Simulation summary

Calculations on TiYO3 (P3m1) with PBE yield a theoretical density of 5.063 g/cc, an average nearest-neighbor distance ⟨dNN⟩ of 2.129 Å, an a-axis lattice constant of 3.482 Å, a cell length c of 5.769 Å and an average Ti-site bond length (7 nearest neighbors) of 2.257 Å.

With PBE, we obtain for ZnSnN2 (R3m) a theoretical density of 6.255 g/cc, an average nearest-neighbor distance ⟨dNN⟩ of 2.065 Å, an a-axis lattice constant of 3.425 Å, a cell length c of 16.63 Å and an average distance from the Sn site to its first coordination shell of 2.036 Å.

With PBEsol, we obtain for TiNiLa2O6 (Fm-3m) (remark: not the ground state) a theoretical density of 6.874 g/cc, an average nearest-neighbor distance ⟨dNN⟩ of 2.083 Å, an a-axis lattice constant of 7.743 Å and an average Ni-site bond length (6 nearest neighbors) of 1.957 Å.

With PBEsol, we obtain for AlYO3 (R3) a theoretical density of 4.763 g/cc, an average nearest-neighbor distance ⟨dNN⟩ of 1.985 Å, an a-axis lattice constant of 5.384 Å, a cell length c of 13.66 Å and an average distance from the Y site to its first coordination shell of 2.209 Å. Experimentally, AlYO3 (perovskite, Pnma) has a density of 5.35 g/cm³ (from unit-cell volume).

Calculations on ZrTiVN3 (P3m1) with PBEsol yield a theoretical density of 6.521 g/cc, an average nearest-neighbor distance ⟨dNN⟩ of 2.121 Å, an a-axis lattice constant of 3.042 Å, a cell length c of 7.372 Å and an average V-site bond length (6 nearest neighbors) of 2.093 Å.

Calculations on RuS2 (P6_3/mmc) with PBE+D3(BJ) yield a theoretical density of 5.341 g/cc, an average nearest-neighbor distance ⟨dNN⟩ of 2.365 Å, an a-axis lattice constant of 3.275 Å, a cell length c of 11.06 Å and a shortest interatomic distance involving Ru of 2.365 Å. In experiments on RuS2 (laurite, Pa-3), the density is 6.22 g/cm³ (from X-ray cell).

Calculations on V2HfGeO8 (P-4m2) with PBEsol yield a theoretical density of 6.838 g/cc, an average nearest-neighbor distance ⟨dNN⟩ of 1.904 Å, an a-axis lattice constant of 3.358 Å, a cell length c of 10.36 Å and an average V-site bond length (4 nearest neighbors) of 1.884 Å.

Calculations on L11 CuPt (R-3m) with PBEsol yield a theoretical density of 16.08 g/cc, an average nearest-neighbor distance ⟨dNN⟩ of 2.627 Å, an a-axis lattice constant of 2.701 Å, a cell length c of 12.68 Å and an average Cu-site bond length (12 nearest neighbors) of 2.664 Å. Experimentally, it has a = 2.7, c = 12.9 Å (L1_1 (rhombohedral, ordered)). Experimentally, CuPt (hongshiite, R-3m) has a density of 15.75 g/cm³.

Calculations on L10 FePd (spins alternating (110) planes) with PBEsol yield a theoretical density of 10.23 g/cc and an average nearest-neighbor distance ⟨dNN⟩ of 2.616 Å.

Calculations on NbSnCaKO6 (F-43m) with PBEsol yield a theoretical density of 4.994 g/cc, an average nearest-neighbor distance ⟨dNN⟩ of 2.146 Å, an a-axis lattice constant of 8.013 Å and an average Sn-site bond length (6 nearest neighbors) of 2.041 Å.

Calculations on HfZr3Si4Se4 (I4mm) with r2SCAN yield a theoretical density of 6.407 g/cc, an average nearest-neighbor distance ⟨dNN⟩ of 2.673 Å, an a-axis lattice constant of 5.042 Å, a cell length c of 17.95 Å and an average distance from the Se site to its first coordination shell of 3.084 Å.

Calculations on AlSc2N3 (C2/m) with PBE yield a theoretical density of 4.167 g/cc, an average nearest-neighbor distance ⟨dNN⟩ of 2.158 Å, an a-axis lattice constant of 16.06 Å, a b of 3.100 Å, a cell length c of 5.379 Å and a β (conventional cell) of 109.0 degrees.

Calculations on SnTiPb2O6 (Fm-3m) (+2% uniaxial strain along [001]) with PBE yield a theoretical density of 8.420 g/cc, an average nearest-neighbor distance ⟨dNN⟩ of 2.159 Å, a minimum first-shell distance around Sn of 2.063 Å, a distance from tin to the furthest atom in its first coordination sphere of 2.107 Å and a mean transverse strain ε_trans of -0.556 %.

With PBE, we obtain for PtSi (P6_3mc) a theoretical density of 9.417 g/cc, an average nearest-neighbor distance ⟨dNN⟩ of 2.344 Å, an a-axis lattice constant of 3.634 Å, a cell length c of 6.882 Å and a shortest interatomic distance involving Pt of 2.344 Å. In the lab, PtSi (Pnma) shows a density of 12.4 g/cm³ (300 K).

Calculations on Ni3Au2Sb2 (Cm) with PBE yield a theoretical density of 11.30 g/cc, an average nearest-neighbor distance ⟨dNN⟩ of 2.589 Å, an a-axis lattice constant of 11.90 Å, a b of 4.019 Å, a cell length c of 5.304 Å and a β (conventional cell) of 109.6 degrees.

With PBEsol, we obtain for B2 CdAu (+1.6% biaxial strain in the (001) plane) a theoretical density of 14.04 g/cc, an average nearest-neighbor distance ⟨dNN⟩ of 2.876 Å, a minimum first-shell distance around Cd of 2.876 Å, a distance from cadmium to the furthest atom in its first coordination sphere of 2.876 Å and a relative change in the (001) interplanar spacing of -3.138 %. As measured, unstrained CdAu (trigonal, P31m) has a density of 14.02 g/cm³ (298 K, X-ray density, X-ray diffraction).

With PBEsol, we obtain for wurtzite MgS (started as wurtzite) a theoretical density of 2.078 g/cc, an average nearest-neighbor distance ⟨dNN⟩ of 2.444 Å, an a-axis lattice constant of 4.026 Å, a cell length c of 6.418 Å and a shortest interatomic distance involving Mg of 2.444 Å. Measurements on MgS (cubic, Fm-3m) find a density of 2.68 g/cm³ (theoretical density).

Calculations on SnGeSe4 (P-1) with PBE+D3(BJ) yield a theoretical density of 5.890 g/cc, an average nearest-neighbor distance ⟨dNN⟩ of 2.616 Å, an a-axis lattice constant of 7.467 Å, a b of 7.468 Å and a cell length c of 12.41 Å.

Calculations on Ni7FeCo6 (P4/mmm) with PBE yield a theoretical density of 8.725 g/cc, an average nearest-neighbor distance ⟨dNN⟩ of 2.447 Å, an a-axis lattice constant of 2.964 Å, a cell length c of 17.77 Å and an average distance from the Co site to its first coordination shell of 2.524 Å.

Calculations on Ge2Sb2Te5 (P1) (P1 order with 56% unlike pairs) with PBE yield a theoretical density of 5.938 g/cc, an average nearest-neighbor distance ⟨dNN⟩ of 2.875 Å, an a-axis lattice constant of 7.514 Å, a b of 7.546 Å and a cell length c of 11.39 Å. When Ge2Sb2Te5 (phase not stated) is measured, the density is 6.15 g/cm³ (approximate).

With PBEsol, we obtain for GaInCd4O6 (P2/m) (remark: doubtful) a theoretical density of 7.773 g/cc, an a-axis lattice constant of 5.647 Å, a b of 3.221 Å, a cell length c of 8.577 Å and a β (conventional cell) of 91.00 degrees.

With PBEsol, we obtain for face-centered cubic Sb a theoretical density of 7.711 g/cc, an average nearest-neighbor distance ⟨dNN⟩ of 3.335 Å, an a-axis lattice constant of 4.716 Å and an average Sb-site bond length (12 nearest neighbors) of 3.335 Å. Measurements on Sb (Fm-3m) find a = 4.61 Å (diffraction). Measurements on Sb (R-3m) find a density of 6.6 g/cm³ (specific gravity).

With PBEsol, we obtain for alpha-GaF3 (remark: doubtful) a theoretical density of 4.471 g/cc, an average nearest-neighbor distance ⟨dNN⟩ of 1.899 Å, a cell length c of 13.13 Å and an average Ga-site bond length (6 nearest neighbors) of 1.899 Å. As measured, it has a density of 4.47 g/cm³ (trigonal, heated in F2 at 630 C) and a = 5.012, c = 12.99 Å (293 K, diffraction).

Calculations on GaInS2 (P-3m1) with PBE+D3(BJ) yield a theoretical density of 4.334 g/cc, an average nearest-neighbor distance ⟨dNN⟩ of 2.442 Å, an a-axis lattice constant of 3.723 Å, a cell length c of 31.74 Å and an average S-site bond length (3 nearest neighbors) of 2.442 Å.